tetragonal ordered Mg<sub>0.5</sub>Zn<sub>0.5</sub>S (I-42d) by r²SCAN => cell volume per atom 21 Å3/atom
η-AuSn<sub>4</sub> (Ccce) by SevenNet-0 (machine-learned potential) => cell volume per atom 26 Å3/atom; vs experiment: AuSn4 (Aea2): volume 24.84 Å³/atom (diffraction)
orthorhombic BaSn<sub>2</sub>F<sub>6</sub> (Immm) by PBEsol => cell volume per atom 17 Å3/atom
Ta2Nb7 (C2/m) by HSE06 => cell volume per atom 18 Å3/atom
BeCu2SnSeS3 (P1), at 20 GPa by PET-MAD-S 1.6 (machine-learned potential) => cell volume per atom 16 Å3/atom
L12-ordered Ni<sub>3</sub>Co, ε<sub>biax</sub> = +1.6% in the (001) plane by r²SCAN (remark: doubtful: the cells may be in different spin or electronic states, so their differences needn't come from the stated change) => cell volume per atom 11 Å3/atom
monoclinic NaPS<sub>2</sub> (C2/c) by PET-OMat-S (machine-learned potential) => cell volume per atom 23 Å3/atom
hexagonal InGa<sub>2</sub>Sb<sub>3</sub> (P6<sub>3</sub>mc) by r²SCAN+SOC => cell volume per atom 31 Å3/atom